PBE predicts that the (11-20) surface of CuInSSe (P3m1) (6.0 Å film) has an ionization potential (IP) of 5.01 eV. HSE06 predicts that a sheet of GeO4Sn3 (remark: doubtful) has an ionization potential (IP) of 5.92 eV. PBEsol gives the (11-20) surface plane of rhombohedral gallium aluminum antimonide (GaAlSb2) (No. 160) (13.2 Å slab) an ionization potential (IP) of 4.69 eV. HSE06 predicts that a sheet of PtS3SeSn (remark: doubtful) has an ionization potential (IP) of 6.58 eV. revPBE predicts that a (110) film of cadmium zinc telluride (CdZnTe2) (slab thickness of about 9 Å) has an ionization potential (IP) of 5.14 eV. PBE+D3 gives a sheet of orthorhombic Sb2Se3 (No. 62) (1-layer slab) an ionization potential (IP) of 5.36 eV. In the lab, Sb2Se3 (orthorhombic, Pbnm setting, Pnma) shows an ionisation energy of 5.13 eV ((100) face, XPS valence band edge and secondary electron cut-off). r²SCAN gives a sheet of r-BN (thickness of 4 layers) (remark: doubtful) an ionization potential (IP) of 6.11 eV. r2SCAN+D3(BJ) gives the (010) surface of Cd4SeTe3 (Cm) (6.9 Å film) an ionization potential (IP) of 5.79 eV.